Bi1 Mn1 O2 S1 in No. 99 was studied in r2SCAN+rVV10 (remark: doubtful: it includes the strain energy of another functional's geometry), where its formation energy from the elements equals -1.4 eV per atom.

Within CHGNet 0.3.0 (machine-learned potential), a 2D sheet of Mo2 S1 Se2 Te1 (under an in-plane biaxial strain of +1.5%) is found to have an energy relative to the unstrained structure of 2.274 meV per atom and an average in-plane stress σ<sub>2D</sub> (+ tensile, − compressive) of 0.654 N/m.

spinel cadmium indate was studied in GGA-PBE (remark: without LO-TO splitting), where its ω<sub>max</sub>(Γ) equals 559 cm⁻¹.

Within r2SCAN0, rutile nickel(II) fluoride is found to have a computed E<sub>g</sub>^dir of 7.904 eV and a highest spin magnetic moment among all atomic sites of 1.817 μB. Experiment gives NiF2 (P42/mnm) a band gap of 9.0 eV and an ordered moment of 2 μB (rutile, for Ni).

Cs3AlO3 in P21/c (+4.5% shear strain between [100] and [010]) was studied in GGA-PBEsol, where its CBM effective mass equals 0.41 m_0.

Within GGA-PBEsol, Mg1 O8 Sc4 Zn1 in No. 216 is found to have a theoretical density of 3.981 g/cm^3, a mean NN distance of 2.044 angstrom, a lattice parameter a of 8.721 angstrom and a Sc-site bond length averaged over the 6 nearest neighbours of 2.106 angstrom.

Within GGA-PBE, Mo1 S2 Se2 W1 in No. 187 (under biaxial strain of -1.5% in the (0001) plane) is found to have a computed energy band gap of 0.9 eV. As measured, Mo1 S2 Se2 W1 (alloy, P63/mmc) has an optical gap of 1.74 eV (nanostructure, UV-Vis absorbance).

Hf1 Sb1 in No. 221 was studied in GGA-PBE, where its computed energy band gap equals 0.0 eV.

Within r²SCAN, ZrVMo2 in P2/m is found to have a density of states within about 0.2 eV of the Fermi energy of 1.095 states/eV per atom and a Fermi-surface average of v<sub>F</sub> of 4.052 10⁵ m/s.

Within SevenNet-l3i5 (machine-learned potential), TaSi2C3 in Imm2 is found to have a V/N of 12 Å3/atom.

Within MACE-MPA-0 (machine-learned potential), ZrTiV2N4 in P2/m (-2.4% biaxial strain in the (001) plane) is found to have a V/N of 10 Å3/atom.

Within GFN1-xTB (tight binding), Mo4 S3 Se4 Te1 in No. 156 (remark: doubtful: it relaxed to a cell whose proportions differ from the given one's by over 8%) is found to have a wavenumber of the lowest-lying optical phonon at the Brillouin zone centre (negative if imaginary) of 13.73 cm⁻¹.

Within rev-vdW-DF2, Ge3S2Se4 in P-3m1 is found to have a formation energy from the elements of -0.2 eV per atom.

Within GGA-PBEsol, a 2D sheet of Ge1 S6 Ta1 V1 (lattice fixed to that of SnTaVS<sub>6</sub>) is found to have an E<sub>vac</sub> − E<sub>CBM</sub> of 5.4 eV.

Within GGA-PBEsol, In1 Li3 in No. 139 is found to have a density of states within about 0.2 eV of the Fermi energy of 0.383 states/eV per atom, a Fermi-surface average of v<sub>F</sub> of 6.945 10⁵ m/s, an elastic constant C<sub>11</sub> of 26.43 GPa, an elastic constant C<sub>12</sub> of 27.53 GPa, an elastic constant C<sub>13</sub> of 24.77 GPa and an elastic constant C<sub>33</sub> of 29.95 GPa.

Within GGA-PBEsol, Ge1 O4 Si1 in No. 216 (remark: doubtful) is found to have a V/N of 19 Å3/atom.

Within PBE+D3(BJ), Ga4 S2 Se1 Te1 in No. 156 (under biaxial strain of +1.6% in the (0001) plane) (remark: without LO-TO splitting) is found to have an ω<sub>max</sub>(Γ) of 316 cm⁻¹.

STO in No. 99 was studied in GGA-PBEsol (remark: without LO-TO splitting), where its ω<sub>max</sub>(Γ) equals 547 cm⁻¹. When SrTiO3 (cubic perovskite, Pm-3m) is measured, the highest zone-centre phonon is 544 cm⁻¹ (single crystal, 300 K, infrared ellipsometry).

Within r²SCAN, Al1 In1 O3 in No. 161 (lattice fixed to that of BiAlO<sub>3</sub>) is found to have a mean NN distance of 1.988 angstrom and an In-site bond length averaged over the 6 nearest neighbours of 2.241 angstrom.

melilite-type Na<sub>2</sub>ZnV<sub>2</sub>O<sub>7</sub> was studied in PBE+U, where its V/N equals 15 Å3/atom.

Ge2 Te5 Ti2 in No. 164 was studied in DFT-LDA (remark: doubtful: it includes the strain energy of another functional's geometry), where its formation energy from the elements equals -0.3 eV per atom.

Within HSE, brizziite (sodium antimonate) is found to have a computed energy band gap of 4.2 eV. When NaSbO3 (R-3) is measured, the band gap is 3.6 eV (ilmenite).

Al1 As3 Ga1 In1 in No. 156 was studied in AM05, where its formation energy from the elements equals -0.3 eV per atom.

rock-salt zirconium mononitride was studied in GGA-PBEsol, where its density of states within about 0.4 eV of the Fermi energy equals 0.311 states/eV per atom and its E − E(NiAs-type) equals -371.3 meV per atom.

Within rev-vdW-DF2, AlInN2 in Pmma is found to have a V/N of 17 Å3/atom.

Within SevenNet-0 (machine-learned potential), Ca2ScTaO6 in P4/mmm (remark: without LO-TO splitting) is found to have an ω<sub>max</sub>(Γ) of 809 cm⁻¹.

Within r²SCAN, titanium orthosilicate in No. 5 (under uniaxial strain of +1.5% in the [001] direction) is found to have an energy relative to the unstrained structure of 0.515 meV per atom and a uniaxial stress (tension positive) of 0.609 GPa.

C1 Li2 Mg2 S1 in No. 99 was studied in PET-MAD-S 1.6 (machine-learned potential) (remark: without LO-TO splitting), where its ω<sub>max</sub>(Γ) equals 530 cm⁻¹.

Within DFT-LDA, WTeO3Se3 in Cmm2 is found to have a formation energy from the elements of -0.6 eV per atom.

Within GGA-PBEsol, YSc2AlN4 in Cm (-1% biaxial strain in the (001) plane) is found to have a V/N of 11 Å3/atom.

Within DFT-LDA, In1 N3 Sc2 in No. 164 ((0001) plane strained biaxially by +3%, remaining dimensions unchanged) is found to have a computed energy band gap of 1.0 eV.

Cl2 H1 Na1 Zn1 in No. 47 (at 20 GPa) was studied in GGA-PBEsol, where its CBM effective mass equals 0.68 m_0.